DFT results

Formula & Symmetry & Case & expt. & Theory & Remark & Result \\
\hline
KS & P63/mmc & started as wurtzite & - & r2SCAN & - & computed band gap 0.0 eV \\
Co$_3$Pt$_2$ & P$\bar{3}$m1, No. 164 & +0.75% biaxial strain in the (0001) plane & - & PBEsol & doubtful & density of states within about 0.2 eV of the Fermi level 0.999 states/eV per atom; spin polarisation near the Fermi level -37.56 %; largest spin moment on one atom 1.872 μB; energy relative to the unstrained cell 2.335 meV/atom \\
Mn2B & Fddd & +1.5% biaxial strain in the (100) plane & - & r2SCAN & - & density of states within about 0.4 eV of the Fermi level 0.987 states/eV per atom; energy relative to the unstrained cell 8.224 meV/atom; mean in-plane stress, positive in tension 9.975 GPa \\
CaCu$_4$In & F$\bar{4}$3m, No. 216 & +3% biaxial strain in the (110) plane, other dimensions held & - & WC & - & density of states within about 0.2 eV of the Fermi level 0.467 states/eV per atom \\
Yb$_4$Bi$_2$O & I4/mmm, No. 139 & - & - & vdW-DF2 & without LO-TO splitting & highest zone-center phonon 283 cm⁻¹ \\
WPt$_3$ & P4/mmm, No. 123 & - & - & LDA & - & computed band gap 0.0 eV \\
Cs2InCrI6 & Fm-3m & - & - & r²SCAN50 & not the ground state & magnetic moment 0.3 μB per atom \\
Y2Pt6B & Fm-3m & on the lattice of Sc2Pt6B & - & PET-MAD-S 1.6 (machine-learned potential) & - & bulk modulus 236 GPa \\
Cu$_2$CaSiS$_3$Se & Cm, No. 8 & - & - & MACE-MPA-0 (machine-learned potential) & - & bulk modulus 60 GPa \\
PuTl$_3$ & Pm$\bar{3}$m, No. 221 & +1.5% biaxial strain in the (111) plane & - & TM & - & computed band gap 0.0 eV \\
Rb$_2$MgIBr$_3$ & Immm, No. 71 & at 1.5 GPa & - & HSE06 & - & longest distance from I to its first shell of neighbours 2.805 Å; change in volume -7.554 % \\
15R-ZnS & R3m & +1.5% biaxial strain in the (0001) plane & unstrained ZnS (15-layer polytype, R3m): volume 19.85 Å³/atom (diffraction) & PET-MAD-S 1.6 (machine-learned potential) & - & volume 20 Å³ per atom \\
InTlF$_6$ & R$\bar{3}$, No. 148 & - & - & PBEsol & - & volume 15 Å³ per atom \\
AgZnNbO$_4$ & I$\bar{4}$, No. 82 & - & - & r2SCAN & - & electron effective mass 0.61 electron masses \\
ZnSiPSb & Cc, No. 9 & - & - & LDA & - & hole mass (harmonic mean over directions) 0.172 m_e \\
Cu2CdGeSe2Te2 & Fmm2 & - & - & r2SCAN & - & lattice constant a 8.451 Å; lattice constant b 8.494 Å; lattice constant c 11.52 Å; density 5.824 g/cm³; mean distance to the nearest neighbour 2.501 Å \\
Co$_2$Pt & Cmcm, No. 63 & spins up-up-down-down & - & PBEsol & - & mean distance to the nearest neighbour 2.519 Å \\
Sc$_2$CoGa & P4/mmm, No. 123 & - & - & LDA & - & magnetic moment 0.0 μB per atom \\
C$_{10}$H$_8$P$_3$O$_6$V & C2, No. 5 & - & - & N12 & doubtful & hole mass (harmonic mean over directions) 5.276 m_e \\
Zr$_2$VSi$_2$ & P4/mbm, No. 127 & - & - & PET-OMAD-S (machine-learned potential) & - & lowest optical phonon at the zone centre (negative if imaginary) 86.74 cm⁻¹ \\
CaFeOSe & P2$_1$, No. 4 & - & - & HSE06 & - & volume 19 Å³ per atom \\
Pt$_3$Ir$_2$Co$_5$ & P3m1, No. 156 & +2.25% biaxial strain in the (0001) plane, other dimensions held & - & PBEsol & - & density of states within about 0.2 eV of the Fermi level 1.239 states/eV per atom; spin polarisation near the Fermi level -23.54 %; largest spin moment on one atom 1.940 μB; mean in-plane stress, positive in tension 13.22 GPa \\
FeCoPd2 & P3m1 & - & - & r2SCAN & - & density of states within about 0.2 eV of the Fermi level 0.872 states/eV per atom; mean Fermi velocity 3.297 10⁵ m/s; spin polarisation near the Fermi level -65.51 %; largest spin moment on one atom 3.037 μB \\
WAs2 & Pa-3 & - & - & r2SCAN & - & density of states within about 0.4 eV of the Fermi level 1.254 states/eV per atom; energy relative to the C2/m structure 641.6 meV/atom \\
Cs$_2$NaZnF$_6$ & Fm$\bar{3}$m, No. 225 & - & - & HSE03+SOC & - & computed band gap 0.0 eV \\
Na$_3$AuS$_2$ & R32, No. 155 & - & - & PBEsol & doubtful: the cell is unstable against strain in DFT & elastic constant C11 29.96 GPa; elastic constant C12 24.19 GPa; elastic constant C13 17.39 GPa; elastic constant C33 33.01 GPa; elastic constant C44 -4.21 GPa \\
ZrPd3 & Pm-3m & - & - & PBEsol & - & bulk modulus 197 GPa \\
Hg$_3$Zn$_3$Se$_4$Te$_2$ & P3m1, No. 156 & - & - & MACE-MPA-0+D3(BJ) (machine-learned potential) & - & volume 28 Å³ per atom \\
Fe$_5$Ni$_6$Ge & Immm, No. 71 & - & - & PBEsol+DMFT & - & largest lasting moment of a d shell in the paramagnet 2.255 μB; largest instantaneous moment of a d shell 2.599 μB \\
Cu$_2$GeSe$_3$ & Fdd2, No. 43 & at 6 GPa & - & PBEsol & - & longest distance from Se to its first shell of neighbours 2.449 Å; change in volume -6.940 % \\
Cr$_2$GaN & R3m, No. 160 & no spin & - & SOGGA & - & density of states within about 0.4 eV of the Fermi level 1.050 states/eV per atom; energy relative to the ferromagnetic start 2.41 meV per Cr atom \\
HfSnPtTe$_6$ & Cm, No. 8 & - & - & r2SCAN & - & computed band gap 0.3 eV \\